DFT results

r2SCAN run on CoGe3La (I4mm) finished: atomic volume = 18.7 Å³/atom [measured: volume 18.67 Å³/atom (diffraction)]